DFT results

ordered AlAs0.5P0.5 (P3m1) was studied in GW (G0W0 from LDA), where its calculated VBM–CBM gap equals 2.20 eV.
Within HSE06@PBE, rock salt strontium oxide is found to have a calculated VBM–CBM gap of 5.01 eV. Measurements on SrO (Fm-3m) find a band gap of 5.8 eV.
Within LDA, Sb2 Se2 Te1 (R-3m) (uniaxial strain ∥ [1-100]: -1.5%) (remark: doubtful: the gap is so narrow that the bands may be crossed or inverted) is found to have a calculated VBM–CBM gap of 0.06 eV.
Within GGA-PBEsol, Cd6 S3 Se1 Te2 (Pmm2) is found to have a calculated VBM–CBM gap of 0.47 eV.
Within LDA, scandium aluminate (Cm) (uniaxial strain ∥ [100]: -0.8%) is found to have a calculated VBM–CBM gap of 2.96 eV.
Within PBE0@PBE, ordered Ge1.5Si1.5N4 (P-6) (uniaxial strain ∥ [0001]: +1%) is found to have a calculated VBM–CBM gap of 5.41 eV.
Within HSE06@PBE, erniggliite (Tl2As2SnS6) (+1.2% biaxial strain parallel to (0001)) is found to have a calculated VBM–CBM gap of 1.49 eV. Measurements on unstrained Tl2As2SnS6 (P-3) find a band gap of 1.68 eV (powder, diffuse reflectance).
N6 Nb1 Zr5 (P-3m1) (lattice fixed to that of Ti5NbN6) was studied in PBE+SOC, where its calculated VBM–CBM gap equals 0.00 eV.
ordered Mg0.2Zn0.8S (R3m) was studied in GGA-PBE, where its calculated VBM–CBM gap equals 2.16 eV.
ordered HfS1.75Se0.25 (R3m) was studied in B3LYP, where its calculated VBM–CBM gap equals 1.73 eV.
Al2 N1 P1 (P-6m2) was studied in HSE, where its calculated VBM–CBM gap equals 1.18 eV.
Na4 O8 S1 Se1 (F222) was studied in HSE06+D3(BJ), where its calculated VBM–CBM gap equals 5.92 eV.
21R-silicon carbide (uniaxial strain ∥ [1-100]: +1.5%) was studied in GGA-PBEsol, where its calculated VBM–CBM gap equals 1.63 eV. Experiment gives unstrained SiC (21-layer polytype, R3m) a band gap of 2.85 eV (optical).
Al2 In1 N3 (Immm) was studied in GW (G0W0 from PBE), where its calculated VBM–CBM gap equals 3.62 eV.
A 2D form of Re1 S2 Se2 Sn1 was studied in r²SCAN, where its calculated VBM–CBM gap equals 0.00 eV.
ordered W0.5Mo0.5 (Cmme) ((001) biaxial strain, ε∥ = +1.6%, ε⊥ = 0) was studied in r²SCAN, where its calculated VBM–CBM gap equals 0.00 eV.
Within HSE06@PBE, hafnium germanate (Cmmm) ((001) biaxial strain, ε∥ = +2%, ε⊥ = 0) is found to have a calculated VBM–CBM gap of 3.37 eV.
Within HSE06@PBE, O2 Sn1 Zn1 (Pm) is found to have a calculated VBM–CBM gap of 1.62 eV.
C1 Ge3 (P3m1) was studied in GFN1-xTB (tight binding), where its calculated VBM–CBM gap equals 0.00 eV.
wurtzite aluminum nitride (P63mc) was studied in LAK, where its calculated VBM–CBM gap equals 5.36 eV. As measured, AlN (P63mc) has a band gap of 6.2 eV (wurtzite, 298 K).
copper gallium sulfide (P63/mmc) was studied in MS2, where its calculated VBM–CBM gap equals 0.76 eV. In experiments on CuGaS2 (I-42d), the band gap is 2.4 eV.
As1 Cu3 Se4 (I-42m) (P = 3 GPa) was studied in WC, where its calculated VBM–CBM gap equals 0.00 eV. In experiments on As1 Cu3 Se4 (I-42m) at ambient pressure, the band gap is 0.88 eV (298 K).
Within GW (G0W0 from LDA), cubic perovskite silver niobate is found to have a calculated VBM–CBM gap of 2.48 eV. As measured, AgNbO3 (phase not stated) has a band gap of 2.9 eV.
Within WC, ordered Ge0.5Sn0.5O2 (P-4m2) is found to have a calculated VBM–CBM gap of 0.73 eV.
A 2D form of vanadium diselenide (lattice fixed to that of TaSe2) was studied in PW91, where its calculated VBM–CBM gap equals 0.00 eV.
A 2D form of Hf1 Ta1 Te4 (+2% in-plane biaxial strain) was studied in vdW-DF2, where its calculated VBM–CBM gap equals 0.00 eV.
tetragonal perovskite barium titanate was studied in HSE, where its calculated VBM–CBM gap equals 3.30 eV. Experiment gives BaTiO3 (P4mm) a band gap of 3.3 eV (perovskite, approximate).
Mo3 Sb2 (R-3m) was studied in RPBE, where its calculated VBM–CBM gap equals 0.00 eV.
Within HSE06@PBE, In1 Sr2 Te5 Y1 (P21) (lattice fixed to that of Ba2YInTe5) is found to have a calculated VBM–CBM gap of 1.36 eV.
ordered ZrS1.5Te0.5 (P3m1) was studied in PBE+D3(BJ), where its calculated VBM–CBM gap equals 0.00 eV.
F5 Mg1 Sb1 (P21/c) (+0.8% biaxial strain parallel to (010)) was studied in HSE06@PBE, where its calculated VBM–CBM gap equals 5.59 eV.
Within HSE06@PBE, Br5 Cs1 I1 Pd1 Rb1 (Imm2) ([010]–[100] shear strain: +3%) is found to have a calculated VBM–CBM gap of 1.03 eV.